cuprostibite (dicopper antimonide) | PET-OMat-S (machine-learned potential) | average volume per atom: 16.5 Å³ per atom [experimental value: volume = 16.28 Å³/atom (diffraction)]
CsCl-type silver monofluoride | SevenNet-0 (machine-learned potential) | average volume per atom: 14.1 Å³ per atom [experimental value: AgF (Fm-3m): volume = 14.89 Å³/atom (diffraction)]
OsRhAl₂ (Fm3̄m, No. 225) | GGA-PBEsol | average volume per atom: 13.2 Å³ per atom
Y3Ga2InN6 (Cm) | PET-MAD-S 1.6 (machine-learned potential) | average volume per atom: 12.8 Å³ per atom
ordered In₀.₂₅Ga₀.₇₅P₀.₅As₀.₅ (Fmm2, No. 42) | SevenNet-0 (machine-learned potential) | average volume per atom: 23.4 Å³ per atom
InCu₃O₂ (R3̄m, No. 166) | r2SCAN meta-GGA | average volume per atom: 15.7 Å³ per atom
Y₂GeI₂ (R3̄m, No. 166) | r2SCAN+rVV10 | average volume per atom: 32.5 Å³ per atom
ordered Cd₀.₈Hg₀.₂Te (Imm2, No. 44) | GGA-PBEsol | average volume per atom: 34.3 Å³ per atom